Calculated properties

At the rev-vdW-DF2 level, WMo3Se4Te4 (Pm) (+2.25% biaxial strain in the (001) plane) shows a lattice constant a of 6.050 Å, a lattice constant b of 3.497 Å, a lattice constant c of 13.48 Å, a density of 7.561 g/cm³, a mean distance to the nearest neighbour of 2.620 Å and a shortest distance from W to its first shell of neighbours of 2.561 Å.

According to r2SCAN, In$_3$P$_2$As (Pmm2) has a lattice constant a of 4.224 Å, a lattice constant b of 12.68 Å, a lattice constant c of 5.965 Å, a density of 5.004 g/cm³ and a mean distance to the nearest neighbour of 2.573 Å.

According to HSE06, Se (P3$_1$21) (under biaxial strain of -0.75% in the (0001) plane) has a calculated band gap of 1.00 eV. In experiments on unstrained Se (P3121), the band gap is 1.8 eV (0 K).

According to PBE0@PBE, Hf$_2$GeO$_6$ (P$\bar{3}$m1) has a calculated band gap of 4.39 eV.

According to r2SCAN, the calcium beryllium arsenide CaBe$_2$As$_2$ (P$\bar{3}$m1) (+2% axial strain along [0001] at fixed cross-section) has a lowest optical phonon at the zone centre (negative if imaginary) of 90.78 cm⁻¹.

According to r2SCAN, La2VFeO6 (P21/c) has a calculated gap between filled and empty bands at the mesh's k-points, which can be wider than the band gap (0 if under 0.1 eV) of 0.12 eV.

At the PBE level, intermetallic Ru$_3$CoNi$_4$ (P2/m) (+3.38% shear deformation between [001] and [010]) shows a density of states within about 0.2 eV of the Fermi level of 1.456 states/eV per atom, a spin polarisation near the Fermi level of -24.92 % and a largest spin moment on one atom of 1.732 μB.

At the LAK level, the molybdenum niobium nitride MoNbN$_2$ (R$\bar{3}$m) shows a density of states within about 0.2 eV of the Fermi level of 0.668 states/eV per atom and a mean Fermi velocity of 5.344 10⁵ m/s.

According to PET-OMat-S (machine-learned potential), CaHfNi2C2 (P-4m2) (-1% biaxial strain in the (001) plane) has a volume of 14.3 Å³/atom.

At the GW (G0W0 from LDA) level, cubic NaTaO$_3$ shows a calculated band gap of 3.83 eV. Experimentally, NaTaO3 (orthorhombic, Pnma) has a band gap of 4.1 eV (direct).

At the PBE level, GeSi$_5$C$_2$ (Pmm2) (under biaxial strain of +0.5% in the (001) plane) shows a lattice constant a of 3.506 Å, a lattice constant b of 3.509 Å, a lattice constant c of 9.938 Å, a density of 3.220 g/cm³, a mean distance to the nearest neighbour of 2.115 Å and a shortest distance from Si to its first shell of neighbours of 1.997 Å.

According to PBE, L12-ordered Fe$_3$Pt (under biaxial strain of +1% in the (001) plane) has a density of states within about 0.2 eV of the Fermi level of 1.067 states/eV per atom, a mean Fermi velocity of 2.896 10⁵ m/s, a spin polarisation near the Fermi level of -64.71 %, a largest spin moment on one atom of 2.703 μB, an energy relative to the unstrained cell of 0.125 meV/atom and a mean in-plane stress, positive in tension of 0.200 GPa. Experiment gives unstrained Fe3Pt (Pm-3m) an ordered moment of 2.7 μB (for Fe).